Calculated properties

compound	space group	case	method	remark	result	measured
ordered Ta2.5Nb0.5CN2	Cm, no. 8	uniaxially strained by -1.5% along [001]	DFT-r2SCAN	-	density of states within about 0.4 eV of the Fermi energy 0.211 states/eV per atom; strain energy per atom 3.657 meV atom⁻¹; longitudinal stress in uniaxial tension (+) or compression (−) -6.440 GPa	-
Fe2Co3Ni	P3m1, no. 156	-	MACE-MPA-0 (machine-learned potential)	-	frequency of the lowest Γ-point optical mode (negative values denote imaginary frequencies) 59.54 cm^-1	-
SnZrGe2Se8	Pmm2	-	DFT (LDA)	-	density of states within about 0.4 eV of the Fermi energy 0.482 states/eV per atom	-
GaAl2PAs2	I-4m2	-	PBE+D3(BJ)	-	elastic stiffness c13 57.81 GPa; elastic stiffness c33 113.2 GPa; elastic stiffness c44 55.46 GPa; Poisson's ratio (Voigt–Reuss–Hill average) 0.266; empirically estimated Vickers hardness 6.470 GPa; longitudinal wave velocity of the polycrystalline aggregate 5.927 km s⁻¹	-
cubic HfO2	Fm-3m	-	revPBE	-	effective mass of electrons 0.85 m_0	-
Rh3Si2	P-3m1, no. 164	biaxial ε∥ = -2%, (0001) plane	MACE-MPA-0 (machine-learned potential)	-	strain energy per atom 9.810 meV atom⁻¹; avg. in-plane stress (+ = tension) -5.507 GPa	-
fcc Ni	-	+0.75% shear, axes [110] and [001]	DFT-PBE	-	density of states within about 0.2 eV of the Fermi energy 1.695 states/eV per atom; average band velocity magnitude at EF 2.755 10⁵ m/s; electron spin polarization in an energy window around EF -79.52 %; maximum local spin moment 0.627 Bohr magnetons; strain energy per atom 0.250 meV atom⁻¹; τ 0.988 GPa	unstrained Ni (Fm-3m): ordered moment 0.62 μB (for Ni, neutron scattering)
EuPtAlGe2	Imm2, no. 44	-	DFT-PBEsol	-	D(EF) 0.497 states/eV per atom; electron spin polarization in an energy window around EF 42.31 %; maximum local spin moment 6.666 Bohr magnetons	-
beta-CoAl	-	-	EAM (force field)	-	cell volume per atom 10.9 A^3/atom	-
IrCo3Si4	R3, no. 146	-	DFT-PBEsol	-	ΔHf -0.70 eV per atom	-
kesterite Cu2ZnSnSe4	I-4	+2% uniaxial strain along [110]	PET-OMAD-S (machine-learned potential)	-	strain energy per atom 1.782 meV atom⁻¹; longitudinal stress in uniaxial tension (+) or compression (−) 1.266 GPa	-
rutile GeO2	-	pressure: 5 GPa	rigid-ion Morse (force field)	-	bulk modulus B0 306 GPa	GeO2 (rutile, P42/mnm) at ambient pressure: bulk modulus 265 GPa (single crystal, isothermal, K' assumed 4, diamond anvil cell XRD)
Ca3H2I4	I4/mmm, no. 139	pressure: 6 GPa	r2SCAN+rVV10	-	cell volume per atom 30.3 A^3/atom	-
MnI2	-	free-standing 2D crystal	DFT-PBE	-	net magnetization 0.00 Bohr magnetons per atom	-
TaVO5	I4mm, no. 107	pressure: 4 GPa	DFT-PBEsol	-	lattice parameter along the a axis 5.075 Å; lattice parameter c 8.986 Å; ρ_calc 4.476 g/cm³; mean nearest-neighbour distance 1.782 Å; shortest Ta–neighbor distance in the first coordination shell 1.859 Å; longest Ta–neighbour distance in the first coordination sphere 1.912 Å	-
matlockite-type YOCl	-	biaxial ε∥ = +1.5%, (001) plane	mBJ	doubtful	direction-averaged hole mass mh (harmonic mean) 1.229 m_0	-
Mg2SeS	P-4m2	-	DFT-PBEsol	-	bulk modulus B0 53 GPa	-
AlScO3	P3m1, no. 156	-	DFT-PBE	-	calculated Eg 3.57 eV	-
ordered Ga0.25Al0.75N	Cm, no. 8	biaxial ε∥ = -1.5%, (001) plane	DFT-PBEsol	-	longest N–neighbour distance in the first coordination sphere 1.939 Å; perpendicular strain ε⊥ along the (001) normal 1.062 %	-
ZrCoP	F-43m, no. 216	-	DFT-PBE	-	direction-averaged hole mass mh (harmonic mean) 1.230 m_0; Hill-averaged shear modulus GH 82.10 GPa; Hill-averaged Young's modulus 211.7 GPa; elastic stiffness c11 290.8 GPa; elastic stiffness c12 105.6 GPa	-
GaAl2P3	P3m1, no. 156	-	DFT-r2SCAN	-	calculated Eg 1.88 eV	-
Y2OSe2	Pnma, no. 62	-	DFT-PBEsol	-	calculated minimum direct energy gap 1.578 eV	-
ordered Hf0.25Zr0.75Se2	P-3m1, no. 164	biaxial ε∥ = +0.8%, (0001) plane	PET-OMat-S+D3(BJ) (machine-learned potential)	-	strain energy per atom 1.326 meV atom⁻¹; avg. in-plane stress (+ = tension) 1.051 GPa	-
FeCoPdIr	Pmmm, no. 47	-	DFT-PBE	-	density of states within about 0.2 eV of the Fermi energy 1.076 states/eV per atom; average band velocity magnitude at EF 3.146 10⁵ m/s; electron spin polarization in an energy window around EF -7.89 %; maximum local spin moment 2.907 Bohr magnetons	-
W3Nb5	Cmm2	-	PET-OMat-S (machine-learned potential)	without LO-TO splitting	ω_max(Γ) 209 cm^-1	-
Co3NiSi8	C2/m, no. 12	biaxial ε∥ = +3%, (100) plane	PET-OMat-S (machine-learned potential)	-	cell volume per atom 13.4 A^3/atom	-
EuSr3Ta2O9	P-3m1, no. 164	-	PBE+U	-	cell volume per atom 15.7 A^3/atom	-
Co4MgGe	P-6m2	-	DFT-PBE	-	cell volume per atom 12.1 A^3/atom	-
ordered Na0.5Li0.5VSe2	P2/m, no. 10	uniaxially strained by +1.5% along [001]	PW91	-	net magnetization 0.50 Bohr magnetons per atom	-
CoNiSi4	R-3m	-2.4% uniaxial strain along [0001]	PET-MAD-S 1.6 (machine-learned potential)	-	strain energy per atom 6.338 meV atom⁻¹; longitudinal stress in uniaxial tension (+) or compression (−) -6.762 GPa	-
K4Li2AsP	Amm2	-1.5% biaxial strain in the (001) plane	PET-OMAD-S+D3(BJ) (machine-learned potential)	-	cell volume per atom 26.0 A^3/atom	-
ordered Cs0.5Rb1.5FBr	I4/mmm, no. 139	-	DFT-PBE	-	effective mass of electrons 0.44 m_0	-